{"formula": "CuNiO2 (100)", "sg": "C2/m", "case": "12.1 Å film", "xc": "HSE12s", "remark": "doubtful", "net magnetization [Bohr magnetons per atom]": 0.25}
{"formula": "CoNi2", "case": "(0001)-oriented film, about 12 Å thick ({111} on the underlying cubic axes), with Cu for the outermost Ni", "xc": "MVS", "net magnetization [Bohr magnetons per atom]": 0.86}
{"formula": "CuC4N2H4Cl2", "sg": "C2/m", "case": "2D sheet, 2 layers", "xc": "rVV10", "net magnetization [Bohr magnetons per atom]": 0.08}
{"formula": "Co2NiAg (110)", "sg": "P4mm", "case": "5.5 Å film", "xc": "r²SCAN", "net magnetization [Bohr magnetons per atom]": 1.12}
{"formula": "Pu4AsP3", "sg": "Pm-3m", "xc": "PBEsol+SOC", "net magnetization [Bohr magnetons per atom]": 2.22}
{"formula": "TiMn2Ga5", "sg": "I4/mmm", "xc": "HSE06", "net magnetization [Bohr magnetons per atom]": 0.79}
{"formula": "InNiO3 (001)", "sg": "Pnma", "case": "10.2 Å film", "xc": "HSE06", "net magnetization [Bohr magnetons per atom]": 0.20}
{"formula": "CrIr3", "sg": "Pm-3m", "xc": "r²SCAN+rVV10", "net magnetization [Bohr magnetons per atom]": 0.34}
{"formula": "GdMn2Si2", "sg": "I4/mmm", "case": "(100) surface, 3.9 Å film", "xc": "PBEsol+SOC", "net magnetization [Bohr magnetons per atom]": 2.52}
{"formula": "FePd3", "sg": "I4/mmm", "measured": "FePd3 (Cu3Au type, Pm-3m): saturation moment per atom 1.1 μB (polycrystal, atomically ordered, extrapolated to 0 K, magnetisation)", "xc": "r²SCAN+SOC", "net magnetization [Bohr magnetons per atom]": 1.04}
{"formula": "VNi", "sg": "Pmma", "xc": "PBEsol", "net magnetization [Bohr magnetons per atom]": 0.00}
{"formula": "Co2PtNiCu4 (11-20)", "sg": "P3m1", "case": "6.4 Å film", "xc": "HSE06", "net magnetization [Bohr magnetons per atom]": 0.67}
{"formula": "CoPt5 (10-10)", "sg": "P-62m", "case": "16.4 Å film", "xc": "HISS", "net magnetization [Bohr magnetons per atom]": 0.83}
{"formula": "Fe3Pt", "sg": "I4/mmm", "measured": "Fe0.75Pt0.25 (Pm-3m): saturation moment per atom 2.15 μB", "xc": "r²SCAN", "net magnetization [Bohr magnetons per atom]": 2.33}
{"formula": "Fe2Co3Ge", "sg": "P-3m1", "xc": "PBEsol", "net magnetization [Bohr magnetons per atom]": 1.62}
{"formula": "VSe2", "sg": "P63/mmc", "case": "sheet, 4 layers", "xc": "r²SCAN+D3(BJ)", "net magnetization [Bohr magnetons per atom]": 0.35}
{"formula": "Fe4PtPd2Ni3 (110)", "sg": "P4mm", "case": "3.7 Å film", "xc": "HSE06", "net magnetization [Bohr magnetons per atom]": 1.69}
{"formula": "CoNi4Cu3", "sg": "P3m1", "xc": "SOGGA", "net magnetization [Bohr magnetons per atom]": 0.46}
{"formula": "NiC2N2SeS", "sg": "Cm", "xc": "LDA", "net magnetization [Bohr magnetons per atom]": 0.25}
{"formula": "FeIrB", "case": "(100)-oriented film, about 8 Å thick (on the ordered crystal's own axes), with Co for the outermost Fe", "xc": "HSE06", "net magnetization [Bohr magnetons per atom]": 0.94}
{"formula": "L12 MnNi3 (311)", "case": "6.3 Å film", "xc": "vdW-DF", "net magnetization [Bohr magnetons per atom]": 1.34}
{"formula": "MnPt5Ni6", "sg": "Cmmm", "xc": "r²SCAN", "net magnetization [Bohr magnetons per atom]": 0.88}
{"formula": "Mn2ZnC (11-20)", "sg": "R-3m", "case": "7.0 Å film", "xc": "PBEsol", "net magnetization [Bohr magnetons per atom]": 1.04}
{"formula": "URhIn", "sg": "P-62m", "xc": "LDA", "net magnetization [Bohr magnetons per atom]": 0.57}
{"formula": "La3Co3Sb (0001)", "sg": "P63/m", "case": "4.2 Å film", "xc": "HSE06", "net magnetization [Bohr magnetons per atom]": 0.14}
{"formula": "VRhAs", "case": "(100) film, about 12 Å thick, with Bi for the outermost As", "xc": "PBEsol", "net magnetization [Bohr magnetons per atom]": 0.04}
{"formula": "Co2Cu2Al (10-11)", "sg": "R-3m", "case": "8.8 Å film", "xc": "HSE06", "net magnetization [Bohr magnetons per atom]": 0.67}
{"formula": "CaMnCl4", "sg": "P2/m", "case": "2D sheet, 2 layers", "xc": "r²SCAN+rVV10", "net magnetization [Bohr magnetons per atom]": 0.83}
{"formula": "Fe2Zr3Si4", "case": "(010)-oriented film, about 8 Å thick (on the ordered crystal's own axes)", "xc": "HISS", "net magnetization [Bohr magnetons per atom]": 0.52}
{"formula": "Gd2Co2B3C", "sg": "P1", "xc": "r²SCAN", "net magnetization [Bohr magnetons per atom]": 1.83}
{"formula": "La2NiRuO6", "sg": "P21/c", "case": "(010) surface, 8.5 Å film", "xc": "r²SCAN+rVV10", "net magnetization [Bohr magnetons per atom]": 0.40}
{"formula": "CaMn2NP", "case": "(100)-oriented film, about 7 Å thick (on the ordered crystal's own axes)", "xc": "r²SCAN", "net magnetization [Bohr magnetons per atom]": 0.84}